Simulation summary

TlTaS3 (Pnma) / r²SCAN / V/N 23.8 Å3/atom; vs expt.: volume = 22.97 Å³/atom (diffraction)
Ge2SeS (P21/m) / r2SCAN+rVV10 / net magnetic moment μ 0.00 μB per atom
La5C2I9 (P-1) / a learned potential, on slabs that it relaxed and DFT didn't / area-weighted surface energy of the Wulff shape (MLIP-relaxed slabs, no DFT relaxation) 0.282 J/m^2 / surface area share of the dominant form in the equilibrium morphology (slabs relaxed by ML potential, not DFT) 19 % / Wulff shape flatness (MLIP-relaxed slabs, no DFT relaxation) 1.09 / equilibrium crystal shape (ECS) elongation from MLFF-relaxed slabs without DFT relaxation 1.15 / sphericity of the equilibrium crystal shape from slabs relaxed with a machine-learning potential rather than DFT 0.91
α-MoCl5 / r2SCAN+U+rVV10 / crystallographic density D_x 3.02 g/cm^3 / ΔE vs. competing phases -12 meV atom⁻¹; vs expt.: density = 2.93 g/cm³ (monoclinic, 298 K)